DFT results

HISS predicts that TaAs in I4_1md (+2% uniaxial strain along [100]) has a calculated band gap of 0.0 eV.

rev-vdW-DF2 gives 3R-NbS2 in R3m (at 1 GPa) a calculated band gap of 0.0 eV. When NbS2 (2H, P63/mmc) at ambient pressure is measured, the band gap is 0 eV (a metal, no gap).

DFT-HSE06 predicts that a sheet of NbSe2Cl2 has a calculated band gap of 2.2 eV.

GFN1-xTB (tight binding) predicts that anatase TiO2 in I4_1/amd (+2% biaxial strain in the (001) plane, other dimensions held) has a calculated band gap of 1.7 eV. In the lab, unstrained TiO2 (anatase, I41/amd) shows a band gap of 3.3 eV (powder, UV-vis diffuse reflectance).

HSE12s gives Hf2CoAl4 in Cm a calculated band gap of 0.0 eV.

MS2 predicts that WCo3Al2 in P4/mmm has a calculated band gap of 0.0 eV.

SCAN0 gives SrNiO3 in P63mc (-0.75% biaxial strain in the (11-20) plane) a calculated band gap of 4.1 eV.

DFT-PBEsol predicts that elpasolite Cs2NaYBr6 (+0.8% biaxial strain in the (001) plane) has a calculated band gap of 4.2 eV.

DFT (LDA) predicts that Ga2TeSe4 in I4/m (+2% uniaxial strain along [001]) has a calculated band gap of 1.3 eV.

DFT-HSE06 gives Pt2Ni3Al5 in C2/m (-1.5% biaxial strain in the (001) plane) a calculated band gap of 0.0 eV.

DFT-HSE06 gives Ba2HfNbO6 in Fm-3m a calculated band gap of 0.0 eV.

HSEsol gives Nb5Ge3 in I4/mcm a calculated band gap of 0.0 eV. In the lab, it shows a band gap of 0 eV (a metal, no gap).

DFT-PBEsol predicts that β-MoGe2 in I4/mmm (-1.2% biaxial strain in the (100) plane) has a calculated band gap of 0.0 eV. Experiment gives unstrained MoGe2 (phase not stated) a band gap of 0 eV (metallic, no gap).

DFT-HSE06 predicts that LaAuZn in Pnma (on the lattice of CaAuZn) has a calculated band gap of 0.0 eV.

PBEsol+DMFT predicts that MnIn2SnO6 in R3 (+1.5% biaxial strain in the (10-10) plane) has a calculated band gap of 1.9 eV.

DFT-HSE06 predicts that Ti4V2Ge5 in Ibam has a calculated band gap of 0.0 eV.

DFT-HSE06 predicts that Pb2BiNbO6 in C2/m has a calculated band gap of 2.7 eV.

rVV10 predicts that SnSe2 in I4/mcm has a calculated band gap of 0.0 eV. Measurements on SnSe2 (CdI2 type (C6), P-3m1) find a band gap of 1.0 eV (indirect).

HISS gives IrMn in P4/mmm (+1.5% biaxial strain in the (001) plane) a calculated band gap of 0.0 eV.

DFT-PBEsol gives Au6CdPb in Pmm2 a calculated band gap of 0.0 eV.

DFT (LDA) gives Ba3SrGe2O6 in P-3m1 a calculated band gap of 2.2 eV.

DFT-HSE06 predicts that Co7Au2 in P-31m (on the lattice of Pd7Au2) has a calculated band gap of 0.0 eV.

DFT-HSE06 predicts that Cs2SnBrCl3I2 in Cm has a calculated band gap of 2.3 eV.

DFT-HSE06 gives CaFe7O12 in Im-3 (on the lattice of CaZn7O12) a calculated band gap of 0.0 eV.